Q: What does DFT-PBEsol give for HfTiSi2 in Pmc21?
A: The density of states within about 0.2 eV of the Fermi level is 0.274 states/eV per atom.

Task: estimate the MS2 result for LaO in Fm-3m (using the CeO cell parameters).
Answer: density of states within about 0.2 eV of the Fermi level 0.419 states/eV per atom and mean Fermi velocity 8.147 10⁵ m/s

Q: What does DFT (r2SCAN) give for Hf$_4$CN$_3$ in I4/mmm (at 12 gigapascals)?
A: The density of states within about 0.2 eV of the Fermi level is 0.236 states/eV per atom.

Q: What does DFT-PBEsol give for WMo$_3$N$_4$ in C2/m?
A: The density of states within about 0.2 eV of the Fermi level is 0.439 states/eV per atom.

Q: What does optB86b-vdW give for RuFeAl2 in P4/mmm (at 4 GPa)?
A: The density of states within about 0.2 eV of the Fermi level is 0.940 states/eV per atom, the mean Fermi velocity is 3.524 10⁵ m/s and the spin polarisation near the Fermi level is -44.61 %.

Q: What does DFT-PBE give for hexagonal close-packed Al (biaxially strained by +0.5% in the (0001) plane)?
A: The density of states within about 0.2 eV of the Fermi level is 0.423 states/eV per atom, the mean Fermi velocity is 14.67 10⁵ m/s, the energy relative to the unstrained cell is 0.463 meV/atom and the mean in-plane stress, positive in tension is 0.719 GPa.

Q: What does DFT-PBEsol give for NaAg$_4$Sb$_2$ in R-3m ([1-100] axis strained uniaxially by +1.5%)?
A: The density of states within about 0.2 eV of the Fermi level is 0.285 states/eV per atom, the energy relative to the unstrained cell is 0.536 meV/atom and the uniaxial stress, positive in tension is 0.558 GPa.

Task: estimate the DFT-PBE result for Sc$_6$CdB$_2$Sb in P4/mmm ([001] axis strained uniaxially by +3.6%).
Answer: density of states within about 0.2 eV of the Fermi level 0.649 states/eV per atom

Task: estimate the revPBE result for Pb$_2$TiTaO$_6$ in I4/m.
Answer: density of states within about 0.2 eV of the Fermi level 0.296 states/eV per atom

Task: estimate the DFT-PBEsol result for ZrTiN2 in P4/mmm (+3% uniaxial strain along [001], other dimensions held).
Answer: density of states within about 0.2 eV of the Fermi level 0.446 states/eV per atom and mean Fermi velocity 6.938 10⁵ m/s

Task: estimate the PW91 result for AlB2-type HfB$_2$ (biaxially strained by +1.6% in the (0001) plane).
Answer: density of states within about 0.2 eV of the Fermi level 0.110 states/eV per atom, energy relative to the unstrained cell 8.725 meV/atom and mean in-plane stress, positive in tension 8.954 GPa

Task: estimate the SCAN result for Ga5AsSb4 in P4/mmm (remark: doubtful).
Answer: density of states within about 0.2 eV of the Fermi level 0.418 states/eV per atom

Task: estimate the DFT-PBEsol result for Fe$_2$PtPd in Pmmm.
Answer: density of states within about 0.2 eV of the Fermi level 0.685 states/eV per atom, spin polarisation near the Fermi level -48.69 % and largest spin moment on one atom 2.991 μB

Task: estimate the DFT (LDA) result for CdAg3 in I4/mmm.
Answer: density of states within about 0.2 eV of the Fermi level 0.262 states/eV per atom and mean Fermi velocity 14.00 10⁵ m/s

Q: What does DFT-PBEsol give for PdPtSi$_2$ in Pmc2$_1$ (using the PdNiSi$_2$ cell parameters)?
A: The density of states within about 0.2 eV of the Fermi level is 0.230 states/eV per atom.

Q: What does DFT-PBE give for LiAu in Pm-3m (using the LiHg cell parameters)?
A: The density of states within about 0.2 eV of the Fermi level is 0.224 states/eV per atom, the mean Fermi velocity is 10.81 10⁵ m/s, the elastic constant C11 is 13.69 GPa, the elastic constant C12 is 18.54 GPa and the elastic constant C44 is 20.37 GPa.

Task: estimate the DFT (r2SCAN) result for an isolated sheet of Ta$_2$PdS$_6$ (under an in-plane biaxial strain of +1.6%).
Answer: density of states within about 0.2 eV of the Fermi level 0.097 states/eV per atom

Task: estimate the optB88-vdW result for zinc-blende FeN in F-43m (-0.8% uniaxial strain along [110]).
Answer: density of states within about 0.2 eV of the Fermi level 0.619 states/eV per atom, mean Fermi velocity 3.759 10⁵ m/s, energy relative to the unstrained cell 0.445 meV/atom and uniaxial stress, positive in tension -1.863 GPa

Q: What does DFT-PBEsol give for CoCu in P-6m2 (on the lattice of CoPd)?
A: The density of states within about 0.2 eV of the Fermi level is 1.131 states/eV per atom, the mean Fermi velocity is 2.873 10⁵ m/s, the spin polarisation near the Fermi level is -68.34 % and the largest spin moment on one atom is 1.737 μB.

Task: estimate the DFT-PBEsol result for Ni$_3$Cu$_3$Sn$_2$ in Pm (at 5 gigapascals).
Answer: density of states within about 0.2 eV of the Fermi level 0.464 states/eV per atom

Q: What does DFT-PBE give for B1 HfN?
A: The density of states within about 0.2 eV of the Fermi level is 0.312 states/eV per atom, the mean Fermi velocity is 10.65 10⁵ m/s, the shear modulus (Hill average) is 161.9 GPa, the Young's modulus (Hill average) is 404.9 GPa, the elastic constant C11 is 584.5 GPa and the elastic constant C12 is 113.3 GPa.
Experiment gives it a shear modulus of 174 GPa (rock salt), a Young's modulus of 498 GPa (rock salt, orientation average from single-crystal elastic constants), a C11 of 679 GPa (295 K, neutron scattering) and a C12 of 119 GPa (rock salt).

Q: What does rVV10 give for MgPd6Au in P4/mmm?
A: The density of states within about 0.2 eV of the Fermi level is 1.018 states/eV per atom.

Q: What does DFT-PBEsol give for FeCo$_2$Ni$_4$Au in Pmm2?
A: The density of states within about 0.2 eV of the Fermi level is 1.017 states/eV per atom, the spin polarisation near the Fermi level is -68.41 % and the largest spin moment on one atom is 2.665 μB.

Q: What does TPSS give for CoSi in F-43m?
A: The density of states within about 0.2 eV of the Fermi level is 0.476 states/eV per atom.

Q: What does DFT-PBEsol give for ScTa in P-3m1 (on the lattice of TiTa)?
A: The density of states within about 0.2 eV of the Fermi level is 1.046 states/eV per atom and the mean Fermi velocity is 2.585 10⁵ m/s.

Task: estimate the PBE+D3(BJ) result for Au5Bi in R32 (remark: doubtful).
Answer: density of states within about 0.2 eV of the Fermi level 0.248 states/eV per atom

Task: estimate the PW91 result for CaCoO$_2$ in P4/mmm (uniaxial strain ∥ [100]: +2%, transverse dimensions constant).
Answer: density of states within about 0.2 eV of the Fermi level 0.770 states/eV per atom, mean Fermi velocity 2.687 10⁵ m/s, spin polarisation near the Fermi level -75.45 % and largest spin moment on one atom 1.756 μB

Q: What does LAK give for NbMoRu$_6$ in P4/mmm (biaxially strained by +3% in the (001) plane)?
A: The density of states within about 0.2 eV of the Fermi level is 1.004 states/eV per atom.

Q: What does LAK give for rock-salt YSb?
A: The density of states within about 0.2 eV of the Fermi level is 0.105 states/eV per atom.

Task: estimate the SCAN result for Ba2HfReO6 in P4/mmm (+1.12% shear strain between [110] and [001]).
Answer: density of states within about 0.2 eV of the Fermi level 0.246 states/eV per atom, energy relative to the unstrained cell 0.511 meV/atom and shear stress 1.025 GPa

Task: estimate the DFT-PBE result for PdNiAu$_2$Sn$_4$ in P-3m1 (biaxially strained by +1.2% in the (0001) plane).
Answer: density of states within about 0.2 eV of the Fermi level 0.437 states/eV per atom

Q: What does DFT (r2SCAN) give for Pd$_6$Ge$_2$Si in P-6 (biaxially strained by +1% in the (0001) plane)?
A: The density of states within about 0.2 eV of the Fermi level is 0.207 states/eV per atom.